DFT results

Compound  Space group  Method  Volume [Å³ per atom]  measured
TaMnPt14  P4/mmm  DFT (r2SCAN)  15  -
AgSn2Sb2  C2/m  r2SCAN+rVV10  28  -
PdCu2Sn4  R-3m  DFT (r2SCAN)  20  -
Ba5VN5  C2/m  r2SCAN+rVV10  25  -
Ag2OsCl4F2  C2/m  r2SCAN+rVV10  23  -
Y2CuGa5  I4mm  DFT (r2SCAN)  19  -
Ca4CoNi2C5  C2/m  DFT (r2SCAN)  16  -
Sc2HfRh3Ge3  Amm2  DFT (r2SCAN)  16  -
CaCu2Zn3  P6/mmm  DFT (r2SCAN)  16  -
Rb2KTlBr6  P2_1/c  r2SCAN+rVV10  36  -
CrTa2O6  P2_1/c  r2SCAN+U  12  volume = 11.64 Å³/atom (diffraction)
Ca2Ir2Zn3  C2/m  DFT (r2SCAN)  19  -
Na4MgCdPb2  P-6m2  DFT (r2SCAN)  29  -
Au2Sn2Bi  P4/mbm  DFT (r2SCAN)  24  -
CsHgAl2I8  P-3  r2SCAN+rVV10  42  -
Ti3Ni3Pt2  Pmmm  DFT (r2SCAN)  14  -
C6H5N5  P-1  r2SCAN+rVV10  9  volume = 10.25 Å³/atom (293 K, diffraction)
LiRaYO3  Cmcm  DFT (r2SCAN)  15  -
SrPdAg2In  Imm2  DFT (r2SCAN)  23  -
CsSrRhF6  Imma  DFT (r2SCAN)  18  -
CsLiCu2Cl4  I222  r2SCAN+rVV10  27  -
PrPdCd  P-62m  DFT (r2SCAN)  23  volume = 22.76 Å³/atom (diffraction)
K3SmSi2O7  P63/mcm  DFT (r2SCAN)  16  -
RbK2TiCl6  P1  r2SCAN+U+rVV10  31  -